Simulation summary

Compound	Space group	System	Functional	V/N [Å^3/atom]	measured
tetragonal bismuth oxide bromide	-	-	optB88-vdW	22.0	volume = 20.64 Å³/atom (diffraction)
PdSi	P213	-	PET-OMat-S (machine-learned potential)	14.5	PdSi (Pnma): volume = 14.51 Å³/atom (diffraction)
Zr3Al3C5	P63/mmc	at 1.5 GPa	GGA-PBEsol	11.9	-
Co3NiSi8	C2/m	-1.2% uniaxial strain along [001]	r²SCAN+rVV10	12.5	-